Calculated properties

[DFT-PBEsol] trigonal PbCdS2 (P3m1): V/N = 29.1 Å³ per atom
[PET-OMat-S (machine-learned potential)] trigonal SnSi5 (P3m1), same cell size and shape as GeSi5: K_0 = 102 GPa
[DFT-PBEsol] tetragonal Hg4TeSe2S (P-42m): single-crystal elastic constant C44 = 18.79 GPa, Poisson's ratio ν_H in the Hill approximation = 0.381, polycrystalline longitudinal sound velocity = 2.925 km s⁻¹, aggregate shear-wave velocity V_S = 1.282 km s⁻¹, Debye temperature derived from elastic moduli = 139.5 K
[PET-OMat-S (machine-learned potential)] rhombohedral Ga2Te3 (R-3m) (remark: doubtful: it includes the strain energy of another functional's geometry): E_form = -0.14 eV per atom [experiment: Ga2Te3 (F-43m): formation enthalpy = -193 kJ/mol (298 K, calorimetry)]
[DFT-PBE] GeSn2N4 (P21/m): calculated direct band gap = 0.307 eV
[GW (G0W0 from PBE)] GaAl3AsSb3 (Cm): calculated direct band gap = 1.150 eV
[DFT-PBEsol] trigonal Ba2TiVS6 (P-3m1), uniaxial [11-20] strain of +0.75%: cell length a = 6.659 Å, c = 5.570 Å, ρ = 4.370 g/cc, mean NN distance = 2.561 Å, shortest center-to-vertex distance in the Ba coordination polyhedron = 3.325 Å, longest center-to-vertex distance in the Ba coordination polyhedron = 3.431 Å
[DFT-PBE] cubic AlGa3Sb4 (P-43m), uniaxial [111] strain of -1.2%: strain energy per atom = 1.183 meV per atom, uniaxial stress σ (positive in tension) = -1.016 GPa
[DFT-r2SCAN] tetragonal CsMn2P2 (I4/mmm) (remark: doubtful: the run may have ended in a false, metastable or unconverged electronic or spin state): V/N = 21.4 Å³ per atom [experiment: volume = 23.87 Å³/atom (diffraction)]
[PET-OMat-S+D3(BJ) (machine-learned potential)] rhombohedral BaFe2HfO6 (R3), (0001) biaxial strain, ε_∥ = -3.6%, ε_⊥ = 0: strain energy per atom = 40.52 meV per atom, average of the two in-plane principal stresses (tension taken as positive) = -15.58 GPa
[DFT-r2SCAN] tetragonal HfTa2Nb2N5 (I4/mmm): E_form = -1.25 eV per atom
[DFT-PBEsol] cubic GaAs (F-43m), same cell size and shape as GaP: calculated direct band gap = 1.353 eV [experiment: unstrained GaAs (zincblende, F-43m): band gap = 1.42 eV (297 K, earlier measurement quoted from literature)]
[rev-vdW-DF2] trigonal W2Mo2SeTe7 (P3m1), ε_biax = +2% in the (0001) plane: perpendicular strain ε_⊥ along the (0001) normal = -0.974 %
[DFT-r2SCAN] hexagonal FeTe2 (P63/mmc): total magnetic moment per atom = 0.72 Bohr magnetons per atom
[WC] orthorhombic Ta3ZrC4 (Cmmm), same cell size and shape as Ta3TiC4: D(E) averaged from about 0.2 eV below to about 0.2 eV above E_F = 0.293 states/eV per atom
[DFT-PBE] hexagonal SrGa2 (P6/mmm): ab-plane ρ × λ = 17.19 10⁻¹⁶ Ω m², ρλ along the c-axis = 34.05 10⁻¹⁶ Ω m²